At the PET-OMAD-S (machine-learned potential) level, trigonal HgGeNAs [P3m1, No. 156] (remark: without LO-TO splitting) shows a top zone-centre optical mode of 661 cm⁻¹. According to GW (G0W0@PBE), stishovite (SiO2) [P42/mnm] has a calculated minimum direct band gap of 7.936 eV. When it is measured, the optical gap is 8.75 eV (single crystal, 290 K, optical absorption threshold). At the DFT (PBE) level, orthorhombic Er2V2Cr2Ga5 [Ibam, No. 72] shows a V/N of 16.5 Å^3/atom. According to r2SCAN+D3(BJ), PtTe2 [P-3m1] (+1% uniaxial strain along [0001]) (remark: without LO-TO splitting) has a top zone-centre optical mode of 171 cm⁻¹. At the DFT (PBE) level, tetragonal PbSi4Ge5 [I-4m2, No. 119] (+2% equibiaxial strain in (001)) shows a V/N of 24.5 Å^3/atom. According to PBE+D3(BJ), VCl2 [C2/m] (+1.5% biaxial strain in the (001) plane) has a longest V bond length in the first coordination shell of 2.470 angstrom and an out-of-plane strain ε⊥ for the (001) orientation of -1.207 %. At the HSEsol level, monoclinic GaAl2BN4 [Pm, No. 6] shows a calculated minimum direct band gap of 5.016 eV. According to SevenNet-l3i5 (machine-learned potential), rhombohedral Pd3GaBiS2 [R-3m, No. 166] has a frequency of the lowest Γ-point optical mode (negative values denote imaginary frequencies) of -53.25 cm⁻¹.